Benchmark for VO(H2PO4)2 (P4/ncc)

Volume. Calculations give 9.87 Å³/atom with r2SCAN+U. Experiment gives 9.98 Å³/atom (diffraction) and 10.01 Å³/atom (293 K, diffraction).